Simulation summary

## Co2LaB2 (I4/mmm, tetragonal)
DFT (PBE) results
density of states within about 0.2 eV of the Fermi level: 0.428 states/eV per atom

## cadmium dichloride (R-3m, rhombohedral), isolated sheet, number of layers: 3
r2SCAN+rVV10 results
computed band gap: 4.31 eV
expt.: bulk CdCl2 (R-3m): band gap 6.4 eV (single crystal, near-normal-incidence reflectance)

## WCu2S2Se2 (Fmm2, orthorhombic), isolated sheet, 1 layer thick
rev-vdW-DF2 results
remark: doubtful
ionization energy: 5.67 eV

## PtK2H4 (I4/mmm, tetragonal)
BLYP results
computed band gap: 2.71 eV

## PdTa2S3Se3 (Cm), sheet, 1 layer
PBE+D3(BJ) results
formation energy: -0.70 eV per atom

## AgAu (R-3m, rhombohedral), (11-20)-oriented surface, film thickness 5.9 Å
PW91 results
remark: doubtful
density of states within about 0.2 eV of the Fermi level: 0.409 states/eV per atom

## H4NBr (P-43m), (110) surface, 5.6 Å film
DFT (PBEsol) results
ionization energy: 5.74 eV

## aluminium antimonide, (110)-oriented surface, film thickness 8.8 Å
r2SCAN meta-GGA results
electron affinity: 4.09 eV
expt.: electron affinity 3.65 eV (single crystal, (110) face, photoelectric threshold minus gap)

## SnHfTeSSe2 (P1, triclinic)
PET-OMat-S (machine-learned potential) results
volume: 35.7 Å³ per atom

## RbCsSiBrI5 (Imm2, orthorhombic)
PET-OMat-S+D3(BJ) (machine-learned potential) results
formation energy: -1.18 eV per atom

## Zn6Te5Se (P-4m2, tetragonal)
PET-OMAD-S (machine-learned potential) results
formation energy: -0.44 eV per atom

## AlCu2Ag2 (R3m, rhombohedral), (11-20)-oriented surface, film thickness 8.4 Å
r2SCAN meta-GGA results
work function: 4.31 eV

## Bi4Te2Se (R-3m, rhombohedral), (11-20)-oriented surface, film thickness 8.8 Å
DFT (PBEsol) results
mean distance to the nearest neighbour: 2.907 Å
distance between the film's outermost nuclei: 6.421 Å
shortest distance between two atoms: 2.768 Å

## CoNi3O4 (Cmmm), Ga substituting for Co, 1 in 4
DFT (PBE) results
remark: doubtful
substitution energy: -2.40 eV

## AlGa5N6 (Cm, monoclinic), Pb_Ga center (site 3 of 5), site fraction 1/15
PBE+D3 results
remark: doubtful
net spin moment of the cell: 0.926 μB
largest spin moment on one atom: 0.123 μB

## Sn8Ge4PbSi3 (P3m1, trigonal)
DFT-LDA results
remark: doubtful: it includes the strain energy of another functional's geometry
energy of mixing from Sn2GeSi and Sn2GePb in the P3m1 structure: -3.551 meV/atom

## VTiO4 (Cmmm, orthorhombic), (100)-oriented surface, film thickness 6.5 Å
PW91 results
remark: doubtful: it includes the strain energy of another functional's geometry
surface energy: 0.29 J/m²

## Si2Ge5C (P3m1, trigonal), neutral V_C center, supercell size: 32 atoms
GFN1-xTB (tight binding) results
density of states within about 0.4 eV of the Fermi level: 0.247 states/eV per atom

## LiSbSe2 (P21/m, monoclinic)
DFT (PBE) results
lattice constant a: 5.797 Å
lattice constant b: 5.746 Å
lattice constant c: 5.948 Å
density: 4.808 g/cm³
mean distance to the nearest neighbour: 2.661 Å
β of the conventional cell: 92.17 °

## Sn4Ni3 (C2/m, monoclinic)
DFT-LDA results
lattice constant a: 12.02 Å
lattice constant b: 3.994 Å
lattice constant c: 5.140 Å
density: 9.079 g/cm³
mean distance to the nearest neighbour: 2.548 Å
β of the conventional cell: 105.3 °
expt.: a = 12.214, b = 4.06, c = 5.219 Å (diffraction, on the paper's own axes), density 8.65 g/cm³ (298 K)

## monoclinic NaOH (P21/m), F substituting for O, under +0.75% of biaxial strain in the (010) plane, 25% F
DFT (PBEsol) results
lattice constant a: 3.432 Å
lattice constant b: 3.361 Å
lattice constant c: 5.697 Å
mean distance from the doped site to its nearest neighbour: 1.557 Å
change in volume per atom: -0.049 %

## Sc4InN5 (Immm), (010) surface, 9.1 Å film
rev-vdW-DF2 results
computed band gap: 0.75 eV

## RbAuBr3 (C2/m), (010) surface, 7.5 Å film
DFT (PBE) results
ionization energy: 6.51 eV

## AlCr3O4Cl4, neutral V_O center (next to 4 Cr) in a sheet, 24-atom supercell, referenced to the pure elements
DFT (PBE) results
remark: doubtful: it includes the strain energy of another functional's geometry
formation energy: 4.59 eV

## Hf2CN (C2/m, monoclinic), (100)-oriented surface, film thickness 9.7 Å
DFT (PBE) results
work function: 3.29 eV

## indium(II) telluride, Cd_In center in a sheet, site fraction 1/18
PET-OMat-S (machine-learned potential) results
substitution energy: 0.32 eV

## Hf3La4O12 (R-3, rhombohedral)
DFT (PBEsol) results
volume: 13.4 Å³ per atom

## B20 CoGe (P213)
DFT (PBE) results
formation energy: -0.20 eV per atom

## GaIn2Sb3 (P3m1, trigonal), neutral In_Ga center, 24-atom supercell, referenced to the pure elements
MACE-MPA-0 (machine-learned potential) results
formation energy: 0.01 eV

## PdBi (P63/mmc, hexagonal), (10-10)-oriented surface, film thickness 11.1 Å
DFT (PBE) results
work function: 4.21 eV

## ordered Mg0.25Cd0.75O (P-43m, cubic)
PBE+D3(BJ) results
volume: 15.3 Å³ per atom

## Hf4CrN5 (I4/m), O substituting for N (next to 2 Cr and 4 Hf), 1 in 15
DFT (PBEsol) results
substitution energy: -1.46 eV